Measurements on Ge (Fd-3m) find a volume of 22.63 Å³/atom (298 K, diffraction). LDA predicts that 4H-germanium has a volume of 22.7 Å³/atom.